We ran r2SCAN meta-GGA on neutral antisite Ti on the Ge sublattice in TiIrGe in #62 (24-atom supercell, referenced to the pure elements) and found that its ΔEf is 0.9 eV.
When BiSbO4 in I41/a is calculated with HSEsol+SOC, the V/N is 13 A^3/atom. As measured, BiSbO4 (C2/c) has a volume of 12.86 Å³/atom (293 K, diffraction).
When the (010) surface plane of Sc2Ni2Si in #15 (d_slab = 10.0 Å) is calculated with r2SCAN meta-GGA, the DOS within ~0.2 eV of EF is 0.679 states/eV per atom.
We ran DFT (PBEsol) on an Y-for-Sc substitution (5-fold site) in Sc2Zn2O5 in #160 (1 in every 8 substituted) and found that its ΔE_sub is 1.1 eV.
When an As-for-Se substitution (site 2 of 2) in Cu2CdSnSSe3 in #8 (1 in every 12 substituted) is calculated with r2SCAN meta-GGA, the ΔE_sub is 1.1 eV.
We ran MS-PBEl on a neutral Mn vacancy in Hf2CrMn3 in R-3m (24-atom cell) (remark: doubtful) and found that its DOS within ~0.4 eV of EF is 0.855 states/eV per atom, its spin polarisation in the vicinity of the Fermi level is -7.09 %, its net μ_spin per cell is 9.412 μB and its highest spin magnetic moment among all atomic sites is 1.933 μB.
We ran HSE06 hybrid DFT on an Al-for-Co substitution (next to 8 Ga) in Co3ZnGa2 in #123 (1 in every 12 substituted) and found that its DOS within ~0.4 eV of EF is 0.241 states/eV per atom, its spin polarisation in the vicinity of the Fermi level is -5.95 %, its net μ_spin per cell is 12.09 μB and its highest spin magnetic moment among all atomic sites is 1.389 μB.
When lithium peroxide (LiO) in #62 is calculated with r²SCAN+rVV10, the V/N is 8 A^3/atom. As measured, LiO (P63/mmc) has a volume of 8.37 Å³/atom (diffraction).
We ran HSE06 hybrid DFT on neutral antisite Zn on the Ru sublattice in TiRuRhZn in #99 (32-atom supercell) and found that its DOS within ~0.4 eV of EF is 0.300 states/eV per atom.
When ordered Ga0.6Al0.4P0.6Sb0.4 in #160 is calculated with optPBE-vdW, the DOS within ~0.2 eV of EF is 0.029 states/eV per atom.
We ran DFT-LDA on ordered Rb0.5K0.5Cl in #225 and found that its electron effective mass is 0.37 m_0.
We ran optB88-vdW on a two-dimensional crystal of MoSSe in #160 (1L) (remark: doubtful) and found that its ionization potential is 6.2 eV.
We ran PBEsol+D3(BJ) on a neutral Al vacancy (next to 4 Sb) in Al5Sb3Te3 in #25 (44-atom supercell, referenced to the pure elements) (remark: doubtful: it includes the strain energy of another functional's geometry) and found that its ΔEf is 2.5 eV.
When a two-dimensional crystal of WV3Se8 in #8 (1L) is calculated with PBEsol+DMFT, the largest paramagnetic-state d-shell local moment at long times is 0.665 μB, the largest instantaneous d-electron local moment is 1.903 μB and the mass enhancement m*/m is 1.596.
We ran PET-MAD-S 1.6 (machine-learned potential) on a Pd-for-Ag substitution in Ti2AgCu3 in #156 (1 in every 9 substituted) and found that its ΔE_sub is -0.8 eV.
We ran LAK on the (0001) surface plane of SrAg2S2 in #164 (d_slab = 13.8 Å) (remark: doubtful: it includes the strain energy of another functional's geometry) and found that its surface energy γ is 0.4 J m-2.